Calculated properties

AsFe$_{3}$GaTe$_{3}$ (P$\bar{3}$m1, trigonal)
functional: r²SCAN
remark: the magnetic order is undecided
largest atom-resolved magnetic moment: 2.91 Bohr magnetons
J$_{s}$: 0.45 T
Fermi-level spin polarization magnitude: 21 %
FM stabilisation energy against the most favourable competing order: 0.0 meV per magnetic atom

sodium tin oxide (Na$_{2}$Sn$_{2}$O$_{3}$) (I2$_{1}$3, cubic)
functional: r²SCAN+rVV10
magnetic moment: 0.00 μB per atom

Al$_{3}$O$_{7}$P (R3m, rhombohedral)
functional: r²SCAN
magnetic moment: 0.00 μB per atom

silver copper tantalum sulfide (Ag$_{2}$CuTaS$_{4}$) (Pmn2$_{1}$, orthorhombic)
functional: r²SCAN+rVV10
magnetic moment: 0.00 μB per atom

barium bismuth telluride (Ba$_{4}$Bi$_{2}$Te) (I$\bar{4}$2d, tetragonal), temperature: 900, bands: hse06, carriers: electrons, doping: 19
functional: perturbation theory (r²SCAN)
ion-clamped dielectric constant passed to AMSET: 9.0

Cd$_{2}$InSn intermetallic (P4/mmm, tetragonal)
functional: r²SCAN
D$_{calc}$: 7.78 g/cm3
energy relative to competing phases: 91 meV per atom
atomization energy per atom: 1.86 eV per atom
density of states at the Fermi level: 0.35 per eV per atom

rubidium lead germanide (Rb$_{2}$PbGe) (C2, monoclinic)
functional: r²SCAN+rVV10
shear modulus G: 6 GPa
elastic modulus: 17 GPa

AsSiV$_{2}$ (P$\bar{6}$m2, hexagonal)
functional: PBEsol
V/N: 13.8 Å^3/atom

BaN2 (C2/c)
functional: r²SCAN
V/N: 18.6 Å^3/atom
experiment: volume = 18.39 Å³/atom (295 K, diffraction)

Sm2Hg2W3O12(SO4) (P1)
functional: r²SCAN+rVV10
bulk modulus K: 59 GPa

Sr2ZrTi(BO3)4 (P-1), gap: own, wavelength: 589, thickness: 500
functional: r²SCAN with independent particles and r²SCAN's gap
polarization anisotropy of the absorption onset: 0.03 eV
absorption coefficient at 589 nm: 0.00 per μm
photovoltaic efficiency limit for an absorber thickness of 500 nm: 0.6 %
electronic contribution to the relative permittivity at the independent-particle level: 3.60
Abbe number (ν$_{d}$): 19.3

ScBi (scandium bismuthide) (P6$_{3}$/mmc, hexagonal)
functional: r²SCAN
shear modulus G: 38 GPa
elastic modulus: 96 GPa

ruthenium oxide (Ru$_{3}$O$_{8}$) (Pmma, orthorhombic)
functional: r²SCAN
shear modulus G: 99 GPa
elastic modulus: 253 GPa

lanthanum samarium tantalum oxide (LaSmTa$_{2}$O$_{8}$) (P2, monoclinic)
functional: r²SCAN
bulk modulus K: 154 GPa

lithium carbide (LiC$_{6}$) (Cmmm, orthorhombic)
functional: r²SCAN
magnetic moment: 0.00 μB per atom

rutile tin dioxide (P4$_{2}$/mnm, tetragonal), temperature: 300, grain: 20
functional: r²SCAN
largest principal value of the r2SCAN BTE lattice thermal conductivity tensor at 300 K: 59.88 W/(m K)
r2SCAN-BTE orientationally averaged lattice thermal conductivity at 300 K in the isotopically pure limit: 48.75 W/(m K)
relative weight of four-phonon processes in the scattering of heat-conducting phonons at 300 K (r2SCAN Boltzmann transport): 3.8 %
κ-weighted median phonon MFP (r2SCAN, BTE, 300 K): 80.5 nm
κ$_{L}$ along a at 300 K (BTE, r2SCAN): 39.24 W/(m K)
κ$_{L}$ along b at 300 K (r2SCAN, phonon BTE): 39.24 W/(m K)
experiment: thermal conductivity = 55 W/(m K) (rutile, in the basal plane)

potassium bismuth telluride (KBiTe$_{2}$) (R$\bar{3}$m, rhombohedral), (10$\bar{1}$1) facet
functional: r²SCAN+rVV10
surface energy per unit area: 0.41 J m⁻²

Al$_{3}$Be$_{2}$Mn$_{2}$Rh$_{5}$Se$_{16}$ (P2/m, monoclinic)
functional: r²SCAN
bulk modulus K: 86 GPa

titanium vanadium carbide (Ti$_{2}$VC$_{3}$) (P6$_{3}$/mmc, hexagonal), (10$\bar{1}$2) facet
functional: PBEsol
E$_{vac}$ − E$_{F}$: 4.96 eV

GeO$_{6}$W$_{2}$ (C2/c, monoclinic)
functional: r²SCAN+U
D$_{calc}$: 8.02 g/cm3
energy relative to competing phases: 71 meV per atom

lithium magnesium sulfide (Li$_{2}$Mg$_{2}$S$_{3}$) (R$\bar{3}$m, rhombohedral)
functional: HSE06+D3
calculated band gap: 4.60 eV

rhombohedral Zn3InPSe3 (R3m, no. 160)
functional: r²SCAN+rVV10
D$_{calc}$: 5.16 g/cm3
energy relative to competing phases: 17 meV per atom
atomization energy per atom: 3.11 eV per atom

CoNiBe$_{2}$ intermetallic (Pmc2$_{1}$, orthorhombic), (010) facet
functional: r²SCAN
surface energy per unit area: 2.64 J m⁻²

In2AlS4 (Fd-3m)
functional: r²SCAN
magnetic moment: 0.00 μB per atom